Simulation summary

With HSE06, we obtain for rhombohedral Sr₄N₂ClI [R3̄m, No. 166] (lattice fixed to that of Ca₄N₂ClI) a calculated band gap Eg of 2.52 eV.
Calculations on orthorhombic CdY₃N [Pmmm, No. 47] with HSE06 yield a calculated band gap Eg of 0.00 eV.
With PBEsol, we obtain for cubic Al₄N₃P [P4̄3m, No. 215] (at a pressure of 12 GPa) a calculated band gap Eg of 0.00 eV.
Calculations on orthorhombic CuSn₄ [Ccce, No. 68] (under uniaxial strain of +2% in the [010] direction) with HSE06 yield a calculated band gap Eg of 0.00 eV.
Calculations on trigonal GeSi₂ [P3̄m1, No. 164] (at a pressure of 1.5 GPa) with ωB97X yield a calculated band gap Eg of 5.28 eV.
With TASK, we obtain for orthorhombic Sr₂CaF₆ [Immm, No. 71] a calculated band gap Eg of 10.57 eV.
With PBEsol, we obtain for rhombohedral Zn₅SSe₃Te [R3m, No. 160] a calculated band gap Eg of 0.00 eV.
With evGW0@r2SCAN, we obtain for tetragonal CsLiMnTe₂ [I4̄m2, No. 119] (+0.8% biaxial strain parallel to (001)) (remark: not the ground state) a calculated band gap Eg of 2.95 eV.
Calculations on CsHS [P21/m] with LDA yield a calculated band gap Eg of 3.01 eV.
With r²SCAN, we obtain for monoclinic Si₂SnGe [Cc, No. 9] (under uniaxial strain of -2% in the [001] direction) a calculated band gap Eg of 0.46 eV.
Calculations on tetragonal MgPt₂Al [I4/mmm, No. 139] with HSE06 yield a calculated band gap Eg of 0.00 eV.
With r2SCAN+D4, we obtain for InGa2AlAs4 [Amm2] (-3% uniaxial strain along [100], other dimensions held) a calculated band gap Eg of 0.75 eV.
With HSEsol, we obtain for monoclinic PdAuZn [Cm, No. 8] a calculated band gap Eg of 0.00 eV.
Calculations on trigonal MgCd₃STe₃ [P3m1, No. 156] with HSE06 yield a calculated band gap Eg of 1.63 eV.
With GFN1-xTB (tight binding), we obtain for orthorhombic B₄P₃Sb [Amm2, No. 38] (under uniaxial strain of +1.5% in the [001] direction) a calculated band gap Eg of 0.93 eV.
Calculations on hexagonal YBiCu₂O₄ [P6̄m2, No. 187] (2/2 superlattice) with HSE06 yield a calculated band gap Eg of 1.89 eV.
With HSE06, we obtain for monoclinic K₂Ag₂ThS₄ [C2/m, No. 12] (under uniaxial strain of -1.6% in the [100] direction) a calculated band gap Eg of 2.46 eV.
Calculations on monoclinic Ca₂CdIBr₅ [Cm, No. 8] with vdW-DF-C09 yield a calculated band gap Eg of 2.66 eV.
With LDA, we obtain for trigonal Al₆PSb₅ [P3m1, No. 156] a calculated band gap Eg of 0.19 eV.
With HSE06, we obtain for ST12 Ge (+3% biaxial strain in (001), no Poisson relaxation) a calculated band gap Eg of 0.58 eV.
With HISS, we obtain for Os3As2 [P-3m1] (+1.5% shear strain between [0001] and [11-20]) a calculated band gap Eg of 0.00 eV.
With mBJ, we obtain for CaLu2O4 [Fd-3m] a calculated band gap Eg of 5.87 eV.
With revTPSS, we obtain for tetragonal B₄CO₄ [I4̄, No. 82] (at a pressure of 10 GPa) a calculated band gap Eg of 5.49 eV.
With HSE06, we obtain for tetragonal Zr₂AgCu [P4mm, No. 99] (lattice fixed to that of Ti₂AgCu) a calculated band gap Eg of 0.00 eV.
With HSE06, we obtain for orthorhombic SrNiIn₃ [Fmm2, No. 42] a calculated band gap Eg of 0.00 eV.
With HSE06, we obtain for orthorhombic GeHf₃C₃Sn [Amm2, No. 38] a calculated band gap Eg of 0.00 eV.
With SCAN0, we obtain for Zn3HgSe4 [P-43m] a calculated band gap Eg of 2.40 eV.
With HSE06, we obtain for tetragonal Mg₂HgZnTe₄ [P4̄m2, No. 115] a calculated band gap Eg of 1.81 eV.
Calculations on RuCuP [F-43m] with HSEsol yield a calculated band gap Eg of 0.00 eV.
With HISS+SOC, we obtain for InAlP2 [I-42d] (+1.5% biaxial strain in the (001) plane) a calculated band gap Eg of 2.42 eV. In the lab, Al0.5In0.5P (alloy, F-43m) shows a smallest direct gap of 2.69 eV (film, 5 K).
Calculations on orthorhombic ZrNb₃Ti₄Ge₄ [Amm2, No. 38] with HISS yield a calculated band gap Eg of 0.00 eV.
Calculations on tetragonal ZrNi₆Al [P4/mmm, No. 123] with rMS-RPBEl yield a calculated band gap Eg of 0.00 eV.